Simulation summary

SevenNet-l3i5 (machine-learned potential) run on Hf6ZrTiN8 (Cm) finished: incompressibility = 274 GPa
PET-OMat-S (machine-learned potential) run on Ti3MoN2 (Imm2) finished: incompressibility = 180 GPa
MACE-MPA-0 (machine-learned potential) run on VCrB4 (Immm) finished: incompressibility = 269 GPa
Stillinger-Weber (force field) run on Zn3CdHg2S6 (P1) finished: incompressibility = 70 GPa
SevenNet-l3i5 (machine-learned potential) run on GaAlNP (P3m1) finished: incompressibility = 90 GPa
PET-MAD-S 1.6 (machine-learned potential) run on Ir3Te2Se4 (Cm) finished: incompressibility = 95 GPa
PBE run on Ga3NPAs (P3m1) finished: incompressibility = 82 GPa
PET-OMat-S (machine-learned potential) run on In3AlGa2As3Sb3 (P31m) finished: incompressibility = 43 GPa
PET-MAD-S 1.6+D3(BJ) (machine-learned potential) run on InGaSeTe (R3m) finished: incompressibility = 27 GPa
PBEsol run on Pt2PdNiSi4 (Pm) finished: incompressibility = 188 GPa
LDA run on SnPb3S4 (Pm-3m) finished: incompressibility = 66 GPa
MACE-MPA-0 (machine-learned potential) run on HfSnGe2O8 (I-4m2) finished: incompressibility = 191 GPa
PBE run on Ti2GaAl (Pmmm) finished: incompressibility = 117 GPa
SevenNet-l3i5 (machine-learned potential) run on AlIn2GaO6 (R3) finished: incompressibility = 162 GPa
PBEsol run on Sn3PbSeS3 (P4/mmm) finished: incompressibility = 61 GPa
MEAM (force field) run on Ni3Al4 (C2/m) (remark: doubtful: it relaxed to a cell whose proportions differ from the given one's by over 8%) finished: incompressibility = 113 GPa
MACE-MPA-0 (machine-learned potential) run on Hf4ZrN5 (Immm) finished: incompressibility = 273 GPa
PET-OMat-S (machine-learned potential) run on FeNi2C (Cc) finished: incompressibility = 199 GPa
optB88-vdW run on Cd2TeSe (P-4m2) finished: incompressibility = 41 GPa
PET-OMat-S (machine-learned potential) run on Zn5CdW2N8 (P1) finished: incompressibility = 131 GPa
PET-OMat-S (machine-learned potential) run on Na2In3SnPb2 (Pmmm) finished: incompressibility = 32 GPa
r²SCAN+D3(BJ)-ATM run on normal spinel Zn2SnO4 (Fd-3m) finished: incompressibility = 177 GPa [lab value: bulk modulus 150 GPa (inverse cubic spinel, 300 K, high-pressure synchrotron powder XRD)]
EAM (force field) run on Fe3Co2 (Fmmm) finished: incompressibility = 181 GPa
PBE run on Sc2AlGaN4 (Cm) finished: incompressibility = 198 GPa